1. Ge1 S1 Sc2 Te3 (Imm2): PBE D_calc 4.929 g/cm3, mean nearest-neighbour distance 2.752 Å, lattice constant a 5.738 Å, b-axis length 5.788 Å, cell parameter along the c axis 11.71 Å, average distance from the Sc site to its first coordination shell 2.829 Å
2. selenium (P3121): PBEsol+D4 elastic modulus C33 118.7 GPa, elastic modulus C44 49.83 GPa, Hill-averaged Poisson ratio 0.226 [experiment: C33 74.1 GPa, C44 14.9 GPa (hexagonal, single crystal, 300 K), Poisson's ratio 0.27]
3. Heusler MnNi2Sb (Fm-3m): PBEsol magnetic moment per atom 0.96 μB per atom [experiment: saturation moment per atom 0.925 μB (low-temperature magnetization)]
4. Hf1 O6 Sn1 Sr2 (I4/m), uniaxial strain ∥ [110]: -2%: PBE atomic volume 13.7 A^3/atom
5. rammelsbergite (nickel diarsenide) (Pnnm), (001) biaxial strain, ε = -0.8%: PET-MAD-S 1.6 (machine-learned potential) atomic volume 16.2 A^3/atom [experiment: unstrained NiAs2 (Pnnm): volume 16.29 Å³/atom (diffraction)]
6. ordered Sc0.5In0.5N (Pmn21): PBEsol (remark: without LO-TO splitting) highest Γ-point phonon frequency 618 cm⁻¹
7. ScTaO4 (Cmc21), +3% biaxial strain in the (001) plane: PBEsol lattice constant a 3.830 Å, b-axis length 16.15 Å, cell parameter along the c axis 5.112 Å, D_calc 6.089 g/cm3, mean nearest-neighbour distance 1.969 Å, shortest Sc nearest-neighbour distance 2.063 Å
8. ordered GaTe0.375Se0.375S0.25 (Pm): PBE+D3(BJ) lattice constant a 6.633 Å, b-axis length 3.860 Å, cell parameter along the c axis 16.12 Å, D_calc 4.997 g/cm3, mean nearest-neighbour distance 2.461 Å, β (conventional cell) 91.69 degrees